monoclinic HfB2O5 in P21/c
functional: revPBE
C33: 406 GPa
C44: 140 GPa
C66: 111 GPa

orthorhombic YbCl2 (ytterbium chloride) in Pbca
functional: r2SCAN
formation energy: -2.62 eV per atom
experiment: formation enthalpy = -800 kJ/mol (298 K)

NiSO4 in Cmcm
functional: vdW-DF3-opt2
cell length a: 5.183 Å
length of lattice vector b: 7.828 Å
lattice constant c: 6.260 Å
experiment: a = 5.155, b = 7.842, c = 6.338 Å (diffraction, on the paper's own axes)

otavite (CdCO3)
functional: PBE+D3
formation energy: -1.39 eV per atom
experiment: formation enthalpy = -750.6 kJ/mol (otavite, 298 K)

CdI2-type TiCl2 in P-3m1
functional: vdW-DF3-opt2
cell length a: 3.248 Å
lattice constant c: 6.233 Å
experiment: a = 3.561, c = 5.875 Å

YbTe in Fm-3m
functional: SCAN
volume per atom: 30.3 Å3/atom
experiment: volume = 32.25 Å³/atom (diffraction)

monoclinic CdP4 (cadmium phosphide) in P21/c
functional: SCAN
cell length a: 5.281 Å
length of lattice vector b: 5.159 Å
lattice constant c: 7.640 Å
∠(a, c): 99.58 degrees
experiment: a = 5.27, b = 5.19, c = 7.66 Å (X-ray diffraction, on the paper's own axes)

hexagonal Th7Rh3 intermetallic in P63mc
functional: revPBE
formation energy: -0.58 eV per atom
experiment: formation enthalpy = -757.3 kJ/mol (hexagonal, 298 K)